Calculated properties

Calculations on RbVWCl6 (rubidium vanadium tungsten chloride) in Cm with r²SCAN+U+rVV10 yield a largest atomic moment of 2.41 μB and a magnetisation of 0.00 T. Calculations on Ni3Fe3Se5S3 in Cm with r2SCAN yield a largest atomic moment of 3.38 μB, a size of the spin polarisation at Fermi level of 63 % and a lead of parallel spins over the best other order of -44 meV per magnetic atom. Calculations on TiFeSi (titanium iron silicide) in Ima2 with PBE yield a largest atomic moment of 0.94 μB, a magnetisation of 0.04 T, a size of the spin polarisation at Fermi level of 11 % and a lead of parallel spins over the best other order of 1 meV per magnetic atom. Calculations on BaEu2ZnO5 (barium europium zinc oxide) in Immm with r2SCAN yield a largest atomic moment of 5.96 μB, a magnetisation of 1.07 T and a lead of parallel spins over the best other order of 5 meV per magnetic atom. Calculations on β-Mn2V2O7 with PBE+U (remark: the magnetic order is undecided) yield a largest atomic moment of 4.20 μB, a magnetisation of 0.79 T and a lead of parallel spins over the best other order of 0.0 meV per magnetic atom. In the lab, Mn2V2O7 (alpha, triclinic, P-1) shows an ordered moment of 5.19 μB (single crystal, for Mn, 4 K, single-crystal neutron diffraction refinement). With r²SCAN+U, we obtain for SrDyV2O6 (strontium dysprosium vanadium oxide) in P-1 (remark: 4f moments left out) a largest atomic moment of 1.39 μB, a magnetisation of 0.00 T and a lead of parallel spins over the best other order of -1.9 meV per magnetic atom. Calculations on Cr(BF4)F in C2/c with r²SCAN+rVV10 yield a largest atomic moment of 3.07 μB, a magnetisation of 0.53 T and a lead of parallel spins over the best other order of 0.0 meV per magnetic atom. With r2SCAN, we obtain for the Ti-Fe-Ga compound TiFe6Ga6 in P6/mmm a largest atomic moment of 2.53 μB, a magnetisation of 0.88 T, a size of the spin polarisation at Fermi level of 6 % and a lead of parallel spins over the best other order of 5.2 meV per magnetic atom. Calculations on the Sc-Mg-Ga compound ScMgGa in Cmcm with r2SCAN yield a largest atomic moment of 0.09 μB, a magnetisation of 0.04 T, a size of the spin polarisation at Fermi level of 20 % and a lead of parallel spins over the best other order of 2 meV per magnetic atom. Calculations on CuFe4Au3O12 (copper iron gold oxide) in Im-3 with r2SCAN yield a largest atomic moment of 3.62 μB, a magnetisation of 0.03 T, a size of the spin polarisation at Fermi level of 60 % and a lead of parallel spins over the best other order of -43 meV per magnetic atom. With r2SCAN, we obtain for Li2RhF7 (lithium rhodium fluoride) in P4_2/m a largest atomic moment of 1.01 μB, a magnetisation of 0.00 T and a lead of parallel spins over the best other order of -4 meV per magnetic atom. With r2SCAN, we obtain for IrBrF5 in P-1 a largest atomic moment of 1.06 μB and a magnetisation of 0.00 T. With r²SCAN+U, we obtain for BeMnCl4 (beryllium manganese chloride) in Pc a largest atomic moment of 4.37 μB, a magnetisation of 0.00 T and a lead of parallel spins over the best other order of -1 meV per magnetic atom. With PBE, we obtain for Gd2CuAl in Fm-3m a largest atomic moment of 7.07 μB, a magnetisation of 1.83 T, a size of the spin polarisation at Fermi level of 16 % and a lead of parallel spins over the best other order of 12 meV per magnetic atom. Calculations on NaEuW2O6 in Fm-3m with r2SCAN yield a largest atomic moment of 6.78 μB, a magnetisation of 0.66 T, a size of the spin polarisation at Fermi level of 7 % and a lead of parallel spins over the best other order of 2 meV per magnetic atom. Calculations on Ba4Ti2O7 (barium titanium oxide) in C2/m with r2SCAN (remark: the magnetic order is undecided) yield a largest atomic moment of 0.34 μB, a magnetisation of 0.09 T, a size of the spin polarisation at Fermi level of 33 % and a lead of parallel spins over the best other order of 0.0 meV per magnetic atom. Calculations on RuO(AsO4) in P4/n with r2SCAN yield a largest atomic moment of 1.17 μB, a magnetisation of 0.00 T and a lead of parallel spins over the best other order of -244.7 meV per magnetic atom. Calculations on Sr2MnWO6 (strontium manganese tungsten oxide) in C2/c with r2SCAN yield a largest atomic moment of 4.11 μB, a magnetisation of 0.00 T and a lead of parallel spins over the best other order of -18.1 meV per magnetic atom. Measurements on Sr2MnWO6 (P21/c) find an ordered moment of 4.54 μB (for Mn, 2.4 K, neutron powder diffraction). With r²SCAN+U, we obtain for Li2CrO3 (lithium chromium oxide) in Ama2 a largest atomic moment of 1.56 μB, a magnetisation of 0.00 T and a lead of parallel spins over the best other order of -2 meV per magnetic atom. With r2SCAN, we obtain for MnVO3 (manganese vanadium oxide) in Cc a largest atomic moment of 3.35 μB, a magnetisation of 0.00 T and a lead of parallel spins over the best other order of -14.2 meV per magnetic atom. Calculations on CuH2F4 in P21/c with r²SCAN+rVV10 yield a largest atomic moment of 0.76 μB, a magnetisation of 0.00 T and a lead of parallel spins over the best other order of -33 meV per magnetic atom. With r²SCAN+U, we obtain for Na23Tb3Mn10O36 (sodium terbium manganese oxide) in P1 (remark: 4f moments left out; the magnetic order is undecided) a largest atomic moment of 2.72 μB, a magnetisation of 0.00 T and a lead of parallel spins over the best other order of -4 meV per magnetic atom. With r2SCAN, we obtain for KCo4O8 (potassium cobalt oxide) in I4/m (remark: the magnetic order is undecided) a largest atomic moment of 0.51 μB, a magnetisation of 0.00 T, a size of the spin polarisation at Fermi level of 0.0 % and a lead of parallel spins over the best other order of -2 meV per magnetic atom. Calculations on ordered Mn2Br2.5Cl2.5 in Cm with r²SCAN+rVV10 yield a largest atomic moment of 4.36 μB, a magnetisation of 0.60 T and a lead of parallel spins over the best other order of 5 meV per magnetic atom.